Computed values

DFT-PBEsol run on B3 MgTe finished: unit cell dimension a = 6.440 Å, volumetric mass density = 3.777 g/cm3, mean nearest-neighbour distance = 2.789 Å, smallest first-neighbour distance of tellurium = 2.789 Å, distance from Te to its farthest first-shell neighbor = 2.789 Å; vs measured: a = 6.42 Å (zincblende); MgTe (phase not stated): density 3.86 g/cm³
HSE12s run on hexagonal Mg2Sc2O5 (space group P63/mmc) finished: conduction-band effective mass = 0.77 m0
rVV10 run on orthorhombic CS2 (space group Pnma), at 1 GPa (remark: without LO-TO splitting) finished: highest-frequency Γ mode without LO–TO splitting = 1502 cm⁻¹; vs measured: CS2 (Cmce) at ambient pressure: highest zone-centre phonon 1530 cm⁻¹ (ATR infrared)
BEEF-vdW run on rhombohedral Sc4Pt2PdCu (space group R-3m) finished: calculated band gap = 0.00 eV
DFT-PBEsol run on scheelite ZrGeO4, +6.75% shear strain between [100] and [001] (remark: doubtful) finished: harmonic mean of the directional hole effective masses = 1.269 m0
DFT-PBEsol run on orthorhombic Ta2Nb3Hg (space group Cmmm) finished: lowest zone-centre optic mode frequency (negative when imaginary) = 75.91 cm⁻¹
DFT-r2SCAN run on Sr2RuZnO6 (space group I4/m) finished: unit cell dimension a = 5.521 Å, c-axis length = 8.013 Å, volumetric mass density = 5.951 g/cm3, mean nearest-neighbour distance = 2.062 Å
DFT-HSE06 run on rhombohedral La2NiZrO6 (space group R-3) (remark: not the ground state) finished: maximum atom-resolved spin moment = 1.746 μB
DFT-PBEsol run on rhombohedral CeNF (space group R-3m), on the lattice of ThNF (remark: doubtful) finished: conduction-band effective mass = 6.29 m0
DFT-r2SCAN run on triclinic C4H8N10O8 (space group P-1), +3% biaxial strain in the (001) plane (remark: doubtful) finished: harmonic mean of the directional hole effective masses = 6.518 m0
RPA@r²SCAN run on SbGaH6 (space group Fm-3m) finished: ΔE_f = 0.50 eV per atom
HSE03 run on orthorhombic In2Ga2As3Sb (space group Fmm2) (remark: doubtful: the gap is so narrow that the bands may be inverted) finished: harmonic mean of the directional hole effective masses = 0.050 m0
PET-OMAD-S (machine-learned potential) run on rhombohedral Hg3BeS4 (space group R3m) finished: ΔE_f = -0.32 eV per atom
revTPSS run on AuCuBi2O2S2 (space group P-4m2), on the lattice of AgCuBi2O2S2 finished: median optical transition energy = 3.809 eV
DFT (LDA) run on monoclinic Ba2YZrO6 (space group C2/m), +2.25% biaxial strain in the (010) plane finished: electronic density of states near the Fermi level (within about 0.2 eV) = 0.994 states/eV per atom
DFT-r2SCAN run on cubic NaSrHfNbO6 (space group F-43m) finished: volume per atom = 13.1 A^3/atom
TM run on trigonal NbCo2Cu3Al2 (space group P3m1), on the lattice of NbIr2Cu3Al2 finished: electronic density of states near the Fermi level (within about 0.2 eV) = 0.812 states/eV per atom
rMS-RPBEl run on monoclinic C7H7NO2Se4 (space group P21/c) finished: calculated direct band gap = 1.710 eV
mBJ run on monoclinic Sr2LuSbO6 (space group C2/m) finished: conduction-band effective mass = 0.49 m0
DFT-PBEsol run on tetragonal K2NaZrOF5 (space group I4mm) (remark: doubtful) finished: harmonic mean of the directional hole effective masses = 5.725 m0
rVV10 run on rhombohedral C4F6 (space group R-3m), at 3 GPa finished: volume per atom = 11.3 A^3/atom
DFT-r2SCAN run on orthorhombic Cd4OS3 (space group Pmn21), -1.5% uniaxial strain along [100] finished: conduction-band effective mass = 0.14 m0
HSE12s run on B2 CoFe (space group Pm-3m), +1.6% uniaxial strain along [001], other dimensions held finished: magnetization M = 2.50 μ_B/atom; vs measured: unstrained CoFe (ordered CsCl type, Pm-3m): saturation moment per atom 2.5 μB (298 K, atomically ordered, approximate value)
PBEsol+SOC run on tetragonal USbTe (space group I4/mmm) finished: magnetization M = 0.66 μ_B/atom; vs measured: USbTe (P4/nmm): saturation moment per atom 0.6433 μB (2 K, vibrating-sample magnetometry)
DFT-HSE06 run on tetragonal ZnCs2CdF6 (space group P4/mmm), at 3 GPa finished: volume per atom = 16.2 A^3/atom
DFT-PBEsol run on tetragonal Co7Ru (space group I4/mmm) (remark: doubtful: it relaxed to a cell whose proportions differ from the given one's by over 8%) finished: electronic density of states near the Fermi level (within about 0.2 eV) = 1.365 states/eV per atom, spin polarization near the Fermi level = -51.98 %, maximum atom-resolved spin moment = 1.767 μB
CHGNet 0.3.0 (machine-learned potential) run on tetragonal Ti3Ru2Ir (space group I4/mmm), -1.2% biaxial strain in the (001) plane finished: volume per atom = 14.8 A^3/atom
PET-MAD-S 1.6 (machine-learned potential) run on trigonal In3Ga3Sb2As4 (space group P3m1) (remark: without LO-TO splitting) finished: highest-frequency Γ mode without LO–TO splitting = 260 cm⁻¹
mBEEF run on trigonal Ti5Cu3Al2 (space group P3m1) finished: calculated band gap = 0.00 eV
Stillinger-Weber (force field) run on trigonal Zn2Hg2SSe3 (space group P3m1) finished: elastic constant C44 = 21.22 GPa, ν_H = 0.326, longitudinal wave speed c_L in a polycrystal = 3.814 km/s, polycrystalline shear wave velocity = 1.937 km/s, Debye temperature derived from elastic moduli = 222.1 K
PBEsol+DMFT run on tetragonal Mn6ZnSnN2 (space group P4/mmm) finished: largest screened d-shell local moment in the paramagnetic phase = 1.577 μB, largest unscreened (instantaneous) d-shell local moment = 2.462 μB, quasiparticle mass enhancement = 3.664
DFT (LDA) run on orthorhombic C2H6Br5SeTa (space group Cmc21) finished: harmonic mean of the directional hole effective masses = 2.537 m0